DFT results

Al3CuIr2Zr3 (space group P-62m, No. 189) by PET-MAD-S 1.6 (machine-learned potential) -> bulk modulus B_0 142 GPa
body-centered tetragonal indium, under uniaxial strain of +1% in the [001] direction by r²SCAN -> volume 26.2 Å^3/atom; vs observed: unstrained In (I4/mmm): volume 26.02 Å³/atom (diffraction)